DFT results

We ran CHGNet 0.3.0 (machine-learned potential) on MgCdS2 in P3m1 (-2% uniaxial strain along [11-20]) and found that its cell volume per atom is 24.6 A^3/atom.
When tetragonal Zr2CN in P4/mmm (+3% uniaxial strain along [001]) is calculated with DFT-LDA (remark: without LO-TO splitting), the maximum zone-center phonon frequency (no LO-TO splitting) is 540 1/cm.
We ran SevenNet-l3i5 (machine-learned potential) on trigonal tungsten molybdenum chromium nitride (W3MoCrN5) in P3m1 and found that its ΔH_f is -0.28 eV per atom.
We ran GGA-PBE on cubic gold aluminum sulfide (AuAl5S8) in F-43m and found that its minimum optical phonon frequency ω_min at the Γ point (imaginary modes negative) is 66.75 1/cm and its Δn (n_e − n_o) is 0.000.
When SiSn in P3m1 is calculated with PET-MAD-S 1.6 (machine-learned potential), the cell volume per atom is 27.3 A^3/atom.
We ran SevenNet-0+D3(BJ) (machine-learned potential) on ice VIII (water) in I41/amd (+3.6% shear strain between [110] and [001]) and found that its E(ε) − E(0) is 0.244 meV atom⁻¹ and its shear stress σ_s is 0.371 GPa.
We ran PBEsol+SOC on hexagonal titanium tungsten nitride (TiWN2) in P-6m2 (-1% biaxial strain in the (0001) plane) and found that its average v_F is 2.324 10⁵ m/s.
Experimentally, PbTiO3 (P4mm) has a volume of 12.68 Å³/atom (298 K, diffraction). When tetragonal PTO in P4mm is calculated with rev-vdW-DF2, the cell volume per atom is 12.8 A^3/atom.